DFT results

When the Ga5P3As2 (100) surface (space group I-4m2, no. 119) (4.0 Å film) is calculated with r2SCAN (remark: doubtful: it includes the strain energy of another functional's geometry), the surface formation energy is 0.6 J/m².
We ran LDA on ZrTiS6 (space group Pm, no. 6) and found that its G_VRH is 27.27 GPa, its VRH-averaged elastic modulus E is 69.07 GPa and its ν_VRH is 0.266.
We ran PBE on the β-Si3N4 (0001) surface (space group P6_3/m, no. 176) (7.3 Å film) and found that its conduction band minimum below the vacuum level is 4.0 eV. Experimentally, Si3N4 (amorphous) has an electron affinity of 2 eV.
When the InGaAlSb3 (100) surface (space group Imm2, no. 44) (11.1 Å film) is calculated with HSE06@PBE, the calculated smallest valence-to-conduction band gap at the same k-point is 1.134 eV.
We ran PBE0@PBE on an ultrathin sheet of InS (space group P6_3/mmc, no. 194) (3 layers) and found that its calculated smallest valence-to-conduction band gap at the same k-point is 2.523 eV. Measurements on bulk InS (orthorhombic, Pnnm) find a smallest direct gap of 2.58 eV (single crystal, 10 K, optical absorption).
When a sheet of Bi2Br3I3 (space group Cm) (2 layers) is calculated with PBE+D3(BJ), the average distance from each atom to its closest neighbor is 2.960 Å, the thickness between the outermost atoms is 10.55 Å and the average spacing between adjacent layers is 6.797 Å.
When In2AlNSb2 (space group I-4m2) is calculated with PBEsol, the lattice parameter a is 4.112 Å, the unit cell dimension c is 17.93 Å, the calculated density is 5.633 g/cc, the average distance from each atom to its closest neighbor is 2.444 Å and the minimum atomic pair distance r_min is 2.279 Å.
When a neutral O monovacancy (site 1 of 6) in In2GaAlO6 (space group Cm, no. 8) (30-atom cell, from the pure elements) is calculated with LDA (remark: doubtful: it includes the strain energy of another functional's geometry), the energy of formation is 4.6 eV.
When a neutral Br monovacancy in K2BrCl (space group P4/mmm, no. 123) (32-atom cell) is calculated with PBEsol, the avg. 1NN radial relaxation around the defect (+ outward, − inward) is -0.006 Å and the largest displacement magnitude among host-lattice atoms is 0.037 Å.
When a neutral H interstitial in Ti2CSn MAX phase (32-atom cell, from the pure elements) is calculated with MACE-MPA-0 (machine-learned potential), the energy of formation is 0.2 eV.
We ran r2SCAN on a neutral Nb monovacancy in HfZrNbN3 (space group I4mm, no. 107) (30-atom cell) and found that its avg. 1NN radial relaxation around the defect (+ outward, − inward) is 0.057 Å and its largest displacement magnitude among host-lattice atoms is 0.110 Å.
We ran PBEsol on Ge4Si (space group C2/m) and found that its minimum pair distance r_min (H atoms omitted) is 2.406 Å.
We ran PBEsol on TaNb2Ge6 (space group C222) and found that its E_form is -0.4 eV per atom.
We ran PBE on substitutional Zr on the Ti site (site 1 of 2) in TiSiC2 (space group P3m1, no. 156) (1 in 8) and found that its lattice parameter a is 3.227 Å, its unit cell dimension c is 10.67 Å, its average distance from the impurity site to the 4 nearest atoms is 2.132 Å and its ΔV_atom/V_atom is 1.637 %.
We ran PBE on the (001) surface of HfO2 (space group Pbca) (15.3 Å film) and found that its surface formation energy is 1.6 J/m².
When Li4Cu2AgAl (space group R-3m, no. 166) is calculated with PBEsol, the E_form is 0.0 eV per atom.